Simulation summary

formula	symmetry	case	functional	remark	result	measured
Bi2PtSe2	P1	(010) surface	DFT-r2SCAN	-	surface energy 0.1 J/m2	-
Cs₃LuH₆	No. 12	-	DFT-HSE06	-	volume 25 Å³/atom	-
RePt₄ (121) surface	No. 87	-	DFT-r2SCAN	-	surface energy 2.1 J/m2	-
Ba₂La₂GeS₃ (001) surface	No. 51	-	DFT-PBEsol	-	work function 2.0 eV	-
CdZn₃O₄	No. 8	-	DFT-r2SCAN	-	electronic permittivity by r2SCAN 5.05	-
Na₃TaTe₄	No. 31	-	r²SCAN+rVV10	-	formation energy -0.8 eV/atom	-
Ca₄IrSn₁₂	No. 229	-	DFT-r2SCAN	-	net magnetic moment 0.0 μB/atom	-
Ba₂Sr₂GeTe₂	No. 82	-	r²SCAN+rVV10	-	volume 37 Å³/atom	-
beta-copper monoselenide (110) surface	-	-	DFT-r2SCAN	-	surface energy 0.3 J/m2	-
GaZrSe (001) surface	No. 129	-	DFT-r2SCAN	-	surface energy 0.3 J/m2	-
CsCuTeS7	P21	-	DFT-PBEsol	-	theoretical least direct gap 0.73 eV	-
Si7C7H4	Amm2	-	DFT-HSE06	-	theoretical band gap 2.7 eV	-
SrZnSi	No. 194	-	DFT-r2SCAN	-	formation energy -0.5 eV/atom	-
Ti₅Ir₄	No. 164	-	DFT-r2SCAN	-	density 12.40 g/cm³; energy above competing phases 76 meV/atom; cohesive energy 6.59 eV/atom; states at Fermi level 0.78 per eV per atom	-
Li6Ba8Mg2NF23	Pmmn	-	DFT-r2SCAN	-	bulk modulus 79 GPa	-
Zr₄P₂Te₃	No. 164	-	r²SCAN+rVV10	-	volume 24 Å³/atom	-
CaGdTl2	Fm-3m	-	DFT-r2SCAN	-	volume 28 Å³/atom	-
rock-salt beryllia	-	-	DFT-r2SCAN	-	volume 6 Å³/atom	BeO (P63mc): volume 6.90 Å³/atom (diffraction)
AgBi₈Sc₇(BO₃)₁₆	No. 2	-	DFT-r2SCAN	-	formation energy -2.5 eV/atom	-
ZnIn2GeN4	P-4	-	DFT-r2SCAN	-	net magnetic moment 0.0 μB/atom	-
AlRuO₃	No. 155	-	DFT-r2SCAN	-	shear modulus 139 GPa; Young's modulus 354 GPa	-
Ce₂Mo₃O₁₂	No. 113	-	DFT-r2SCAN	-	volume 19 Å³/atom	-
LiSn₂Te₃ (101) surface	No. 123	-	r²SCAN+rVV10	perhaps lowered by a distortion	surface energy 0.3 J/m2	-
Ge₃₄Sb₅ (001) surface	No. 2	-	r²SCAN+rVV10	-	work function 4.7 eV	-